First-principles data

compound & symmetry & system & functional & remark & result & expt. \\
\hline
trigonal Te & P3121 & - & DFT-PBE & - & volume 35 Å³/atom & volume = 33.77 Å³/atom (diffraction) \\
YCoC2 & Amm2 & - & DFT-PBE & - & density of states within about 0.2 eV of the Fermi level 0.400 states/eV per atom; mean Fermi velocity 2.296 10⁵ m/s & - \\
InAlS3 & Cm, monoclinic & - & SCAN & - & calculated smallest direct gap 2.142 eV & - \\
YSc3Al2N6 & P3m1 & P3m1 order with 25% unlike pairs & revTPSS & doubtful: it includes the strain energy of another functional's geometry & energy relative to the P3m1 order with 17% unlike pairs 1.483 meV/atom & - \\
TaSiC2 & P63mc & -1.5% uniaxial strain along [1-100] & DFT-PBEsol & - & density of states within about 0.2 eV of the Fermi level 0.365 states/eV per atom; energy relative to the unstrained cell 2.914 meV/atom; uniaxial stress, positive in tension -5.032 GPa & - \\
HfTiO4 & I4_1md, tetragonal & +2.25% biaxial strain in (001), no Poisson relaxation & TPSS & - & calculated smallest direct gap 2.518 eV & - \\
ZrTi3N4 & C2/m, monoclinic & +3% (010) biaxial strain & GFN1-xTB (tight binding) & - & energy relative to the unstrained cell 22.68 meV/atom; mean in-plane stress, positive in tension 12.15 GPa & - \\
ErSc & P-6m2 & - & DFT-PBEsol & - & density 6.684 g/cm³; mean distance to the nearest neighbour 3.318 Å; lattice constant a 3.364 Å; lattice constant c 5.381 Å; mean distance from the Sc site to its 12 nearest neighbours 3.341 Å & - \\
Y2ZrO5 & Pnma, orthorhombic & +3% uniaxial deformation along [001] & DFT-PBEsol & - & longest distance from O to its first shell of neighbours 2.415 Å; mean transverse strain -0.762 % & - \\
CaSrZrSnO6 & P4/mmm, tetragonal & - & DFT-PBE & - & volume 14 Å³/atom & - \\
NdCo4B4 & P42/n & - & DFT-PBE & - & energy of formation -0.5 eV/atom & - \\
Pb3S2Se & I4/mmm, tetragonal & under uniaxial strain of +1.5% in the [001] direction, other dimensions fixed & DFT-r2SCAN & - & energy relative to the unstrained cell 2.408 meV/atom; uniaxial stress, positive in tension 1.802 GPa & - \\
TlCaBr3 & Pm-3m, cubic & at the lattice parameters of CsCaBr3 & DFT-r2SCAN & doubtful & hole mass (harmonic mean over directions) 1.603 m_e & - \\
TaTi2C2Si & P3m1, trigonal & - & DFT-PBEsol & - & energy of formation -0.9 eV/atom & - \\
GaBAsSb & P3m1, trigonal & - & rSCAN & doubtful: it includes the strain energy of another functional's geometry & energy of formation 0.2 eV/atom & - \\
Y3ScIn2N6 & Pmmm, orthorhombic & +3% biaxial strain in (001), no Poisson relaxation & DFT-PBEsol & - & energy relative to the unstrained cell 29.15 meV/atom; mean in-plane stress, positive in tension 11.23 GPa & - \\
HfSnSe4 & - & nanosheet & revPBE & - & work function 5.7 eV & - \\
Rb2Hf2O5 & P4/mmm, tetragonal & - & DFT-PBEsol & - & volume 16 Å³/atom & - \\
GaAl2 & P-3m1, trigonal & -2.4% (0001) biaxial strain & BLYP & - & calculated band gap 0.0 eV & - \\
HfTa2C2Si & P3m1, trigonal & +3% shear, axes [0001] and [1-100] & DFT-PBE & - & density of states within about 0.2 eV of the Fermi level 0.414 states/eV per atom; energy relative to the unstrained cell 2.520 meV/atom; shear stress 2.594 GPa & - \\
CdCl2 & R-3m, rhombohedral & - & rev-vdW-DF2 & - & lowest optical phonon at the zone centre (negative if imaginary) 127.5 cm⁻¹ & - \\
AgCuS & Cmcm, orthorhombic & -1.2% uniaxial deformation along [100] & DFT-PBEsol & - & calculated band gap 0.0 eV & unstrained AgCuS (room-temperature orthorhombic (beta), Cmc21): band gap = 1.25 eV (powder, 300 K, diffuse reflectance) \\
ZnSnO2 & P4mm & at 1.5 GPa & rev-vdW-DF2 & - & volume 16 Å³/atom & - \\
TiMo & Cmmm & - & DFT-PBE & - & volume 16 Å³/atom & - \\